Simulation summary

ordered Ta0.25Nb0.75Mo (Pmmm, no. 47) was studied in PBEsol, where its lowest optical phonon frequency at Γ (imaginary shown as negative) equals 92.92 cm⁻¹. In the lab, unstrained GeO2 (P42/mnm) shows an electronic permittivity of 4.1 (in the basal plane). In the lab, unstrained GeO2 (quartz, P3121) shows a refractive index of 1.735. cristobalite-type germania (P4_12_12, no. 92) ((110) plane strained biaxially by +1%) was studied in r2SCAN+D3(BJ)-ATM, where its lowest optical phonon frequency at Γ (imaginary shown as negative) equals 72.84 cm⁻¹, its direction-averaged optical dielectric constant equals 2.803 and its n∞ (orientational average) equals 1.674. hafnium disulphide (Pca2_1, no. 29) was studied in MACE-MPA-0 (machine-learned potential), where its lowest optical phonon frequency at Γ (imaginary shown as negative) equals 53.14 cm⁻¹. Within PBEsol, CaAg2SiS4 (I222, no. 23) is found to have a lowest optical phonon frequency at Γ (imaginary shown as negative) of 52.54 cm⁻¹.